DFT results

[GGA-PBEsol] Rh4AgLi (Pmmm): lowest optical phonon at the zone centre (negative if imaginary) = 76.90 cm⁻¹
[LDA] GaAlTe3 (R32): density of states within about 0.2 eV of the Fermi level = 0.131 states/eV per atom
[MACE-MPA-0 (machine-learned potential)] tetragonal Sc₂HfCu (P4/mmm), +0.5% uniaxial strain parallel to [001]: energy relative to the unstrained cell = 0.097 meV/atom, uniaxial stress, positive in tension = 0.310 GPa
[HSE06+D3] monoclinic HfZrS₂Se₂ (Cm), uniaxial strain ∥ [010]: +3%, transverse dimensions constant (remark: without LO-TO splitting): top optical phonon = 305 cm⁻¹
[r²SCAN+rVV10] tetragonal ZnBeSi₂As₄ (I-4): hole mass (harmonic mean over directions) = 0.223 m_e
[GGA-PBEsol] rhombohedral CsGeCl₃ (R3m): lowest optical phonon at the zone centre (negative if imaginary) = 44.20 cm⁻¹
[MEAM (force field)] tetragonal PtNi₄ (I4/m), -1.5% uniaxial strain parallel to [110]: energy relative to the unstrained cell = 1.648 meV/atom, uniaxial stress, positive in tension = -2.988 GPa
[r²SCAN] cubic La₂ZnSi (Fm-3m): electron-phonon coupling constant λ = 0.518, electrons' mean free path at 300 K = 5.410 nm
[PBEsol0] stibnite Sb2S3 (Pnma), +2% uniaxial strain along [001], other dimensions held: computed band gap = 2.62 eV [experiment: unstrained Sb2S3 (orthorhombic stibnite, Pnma): band gap 1.7 eV (single crystal, optical absorption)]
[r²SCAN] rhombohedral Sr₂PtAl (R3m), -1% uniaxial strain parallel to [11-20]: volume = 34.0 Å³ per atom
[PET-OMat-S (machine-learned potential)] orthorhombic ScGaAl₂N₄ (Cmmm): shear modulus (Hill average) = 138.5 GPa, Young's modulus (Hill average) = 345.6 GPa, Poisson's ratio (Hill average) = 0.248, longitudinal speed of sound in a polycrystal = 9.231 km/s, transverse speed of sound in a polycrystal = 5.346 km/s, elastic Debye temperature = 830.5 K
[r²SCAN] PbGe9 (Cm): density of states within about 0.2 eV of the Fermi level = 0.031 states/eV per atom
[OFR2] Ca2SSe (R-3m), -0.75% biaxial strain in the (0001) plane: energy relative to the unstrained cell = 1.142 meV/atom, mean in-plane stress, positive in tension = -0.850 GPa
[rSCAN] Ti4Ru4C3N (I4mm) (remark: doubtful: it includes the strain energy of another functional's geometry): energy of formation = -0.76 eV per atom
[rVV10] monoclinic Sn₃Te₂I₂ (C2/m): volume = 38.0 Å³ per atom
[GGA-PBEsol] orthorhombic Ca₄NBiTe (Cmcm) (remark: doubtful): static permittivity = 20.1